compound	symmetry	measured	theory	result
Mg3MnTe4	Amm2	-	r2SCAN+rVV10	formation energy -0.86 eV/atom
NaCu2VSe4	Ama2	-	DFT-HSE06	computed least direct gap 1.53 eV
ThCdBaO4	Cmc2_1	-	DFT-r2SCAN	computed band gap 3.29 eV
Bi2TeSe2	P3m1	Bi2TeSe2 (R-3m): volume 29.43 Å³/atom (diffraction)	r2SCAN+rVV10	volume 31.4 Å³/atom